Computed values

Y4Li4Se3STe4 (Pm) was studied in HSE, where its ⟨d⟩ from the Li site to its 7 NNs equals 3.002 Å.
Within GGA-PBEsol, orthorhombic CaFeNiSi₂ (F222) is found to have an average volume per atom of 14.7 Å³/atom.
Within GGA-PBEsol, tetragonal LaCo₂As₂ (I4/mmm) is found to have a net magnetic moment μ of 0.33 μ_B/atom. In the lab, LaCo2As2 (I4/mmm) shows a net moment of 0.176 μB/atom (with 1.98 Co atoms per formula unit, at 10 K, from the magnetisation in a field, on a polycrystal).
Within PET-OMAD-S (machine-learned potential), monoclinic Sc₅HfN₆ (C2/m) (uniaxial [100] strain of -1%) is found to have an average volume per atom of 11.1 Å³/atom.
Within r2SCAN+D3(BJ), rhombohedral ordered Zr₀.₇₅Ti₀.₂₅S₂ (R-3m) (at a pressure of 1 GPa) is found to have a lattice constant a of 7.194 Å, a cell parameter along the c axis of 17.45 Å, a density of 3.681 g/cm^3 and a mean distance to the closest neighbouring atom of 2.486 Å.
orthorhombic InB₃N₃P (Amm2) (at a pressure of 2 GPa) was studied in GGA-PBEsol, where its calculated energy band gap equals 0.00 eV.
Within OFR2, tetragonal HfZr₂Ag (P4/mmm) (ε_biax = -2% in the (110) plane) is found to have an average volume per atom of 20.5 Å³/atom.
Within r²SCAN, orthorhombic Cu₅AuSn₂ (Amm2) (ε_biax = -0.75% in the (001) plane) is found to have an average volume per atom of 15.0 Å³/atom.
Within GGA-PBEsol, hexagonal Hf₃IrPdIn₃ (P-6) is found to have a density of states within about 0.2 eV of the Fermi energy of 0.397 states/eV per atom.
tetragonal Ta₂Ru₄NiRh (P4/mmm) was studied in GGA-PBEsol, where its average volume per atom equals 13.9 Å³/atom.
Within GGA-PBEsol, tetragonal SmMnGa (P4/nmm) is found to have a ΔH_f of -0.18 eV per atom.
Within MS1, mu-Nb6Fe7 (R-3m) is found to have a density of states within about 0.4 eV of the Fermi energy of 0.914 states/eV per atom, a spin polarisation of the electronic states near the Fermi level of -3.72 % and a maximum spin magnetic moment on a single atom of 1.797 μ_B.